Simulation summary

InAu$_{2}$Sn (F-43m) / RPBE (remark: doubtful: it includes the strain energy of another functional's geometry) / ΔH$_{f}$ 0.07 eV per atom
In2Sb2STe5, sheet, on the lattice of Bi2Sb2STe5 / r2SCAN+D3(BJ) (remark: doubtful) / electron affinity 4.95 eV
Zr2N (P42/mnm) / PET-MAD-S 1.6 (machine-learned potential) / cell volume per atom 16.2 Å³/atom
YInBN$_{3}$ (C2/m) / DFT-PBE (remark: doubtful: it includes the strain energy of another functional's geometry) / ΔH$_{f}$ -0.23 eV per atom
L10 NiCu / LDA (VWN) / mean Fermi speed 2.972 10⁵ m/s / Drude ħω_p (rms average over x, y and z) 5.879 eV / in-plane Drude plasma frequency 6.139 eV / Drude ħω_p (c-axis component) 5.322 eV / directionally averaged resistivity–mean free path product 6.617 10⁻¹⁶ Ω m² / in-plane ρ$_{0}$ × λ (⊥ c) 5.886 10⁻¹⁶ Ω m²
ordered Ga$_{0.5}$Al$_{0.5}$P (R3m), biaxially strained by +3% in the (11-20) plane, cell otherwise fixed / PBE+D3(BJ) / hole effective mass m$_{h}$* harmonically averaged over directions 0.252 m₀
K2HgF2Cl2 (I4/mmm) / DFT-PBEsol / cell volume per atom 26.5 Å³/atom
NaBiO2 (R-3m) / DFT (r2SCAN) / cell volume per atom 15.0 Å³/atom [experiment: NaBiO2 (C2/c): volume 15.60 Å³/atom (diffraction)]
Ta$_{5}$NbV$_{2}$C$_{8}$ (P2/m) / DFT-PBE / electronic density of states near the Fermi level (within about 0.4 eV) 0.393 states/eV per atom
Pd (Fm-3m) / DFT (r2SCAN) / cell volume per atom 15.0 Å³/atom [experiment: volume 14.75 Å³/atom (diffraction)]
Pb$_{2}$Sn$_{8}$Se$_{5}$Te$_{5}$ (Cm), biaxially strained by -1.6% in the (001) plane / hybrid DFT (HSE06) / theoretical E$_{g}$ (direct) 0.270 eV
EuCuAl$_{4}$ (Cmcm) / PBE+U / ΔH$_{f}$ -0.27 eV per atom
NbMoSe3Te (P3m1) / PBE+D3(BJ) / cell volume per atom 21.5 Å³/atom
Ge$_{3}$Bi$_{2}$Te$_{6}$ (R3m), biaxially strained by +0.5% in the (0001) plane / rev-vdW-DF2 / cell volume per atom 30.8 Å³/atom [experiment: unstrained Ge3Bi2Te6 (R3m): volume 28.37 Å³/atom (diffraction)]
ordered Ge$_{0.5}$Si$_{0.5}$O$_{2}$ (Cm), biaxially strained by -1% in the (100) plane / DFT-PBE / effective mass of electrons 0.65 m₀
RuCoNi$_{2}$Si$_{8}$ (P2/m) / DFT (LDA) / ΔH$_{f}$ -0.50 eV per atom
TiTa$_{2}$W$_{2}$Cr (C2/m) / DFT-PBE / electronic density of states near the Fermi level (within about 0.2 eV) 0.441 states/eV per atom
WHfSSe$_{3}$ (P3m1), lattice fixed to that of WMoSSe$_{3}$ / r2SCAN+D3(BJ) / nearest-neighbor distance averaged over all atoms 2.517 Å / mean distance between the hafnium site and the 6 closest atoms 2.534 Å
W$_{2}$Mo$_{2}$SeTe$_{7}$ (Pm), biaxially strained by +2% in the (001) plane / DFT (r2SCAN) / electronic density of states near the Fermi level (within about 0.4 eV) 0.301 states/eV per atom
Cr$_{3}$Ir$_{20}$C$_{6}$ (Fm-3m) / DFT-PBE / cell volume per atom 12.8 Å³/atom
In$_{2}$Ga$_{3}$P$_{2}$As$_{3}$ (Cm), biaxially strained by +1% in the (010) plane / DFT-PBEsol / longest center-to-vertex distance in the In coordination polyhedron 2.642 Å / out-of-plane strain ε$_{⊥}$ for the (010) orientation -0.587 %
Fe$_{3}$Co$_{2}$Pt (P-3m1) / MACE-MPA-0 (machine-learned potential) / cell volume per atom 12.6 Å³/atom
BiScO$_{3}$ (P4mm), under an applied pressure of 5 GPa / HSEsol / theoretical band gap 2.19 eV
InTlAlAs3 (Cm) / PET-OMat-S (machine-learned potential) / K$_{0}$ 50 GPa
Mg2AsI (R3m) / PBE+D3(BJ) / elastic constant C$_{33}$ 33.24 GPa / elastic constant C$_{44}$ 6.12 GPa / Voigt-Reuss-Hill Poisson ratio ν$_{VRH}$ 0.334 / longitudinal sound velocity v$_{l}$ (polycrystalline) 3.425 km s⁻¹ / polycrystalline shear wave velocity 1.709 km s⁻¹ / Debye characteristic temperature from elastic data 182.4 K
ordered Sn$_{0.25}$Ge$_{0.125}$Si$_{0.625}$ (Cmm2) / PET-OMAD-S (machine-learned potential) / Debye characteristic temperature from elastic data 338.8 K
In6AlP7 (R3m) / PET-MAD-S 1.6 (machine-learned potential) / elastic constant C$_{44}$ 27.73 GPa / Voigt-Reuss-Hill Poisson ratio ν$_{VRH}$ 0.294 / hardness (Vickers, empirical estimate) 4.806 GPa / longitudinal sound velocity v$_{l}$ (polycrystalline) 4.962 km s⁻¹ / polycrystalline shear wave velocity 2.678 km s⁻¹ / Debye characteristic temperature from elastic data 304.7 K
ordered W$_{0.5}$Mo$_{0.5}$Te$_{2}$, 2D slab, ε$_{biax}$ = -0.8% in plane / DFT (r2SCAN) / effective mass of electrons 0.42 m₀
BaCdAsF (P4/nmm), under uniaxial strain of +3% in the [001] direction / DFT-PBEsol (remark: doubtful) / static dielectric constant ε$_{0}$ 19.7
ZrTaWC3 (P-3m1), -1.6% uniaxial strain along [1-100] / rSCAN / electronic density of states near the Fermi level (within about 0.4 eV) 0.305 states/eV per atom
CsKHCl (P4mm), under uniaxial strain of +2.4% in the [001] direction / DFT-PBEsol / cell volume per atom 33.4 Å³/atom
Ge$_{7}$C (Cm) / PET-OMat-S (machine-learned potential) / ΔH$_{f}$ 0.27 eV per atom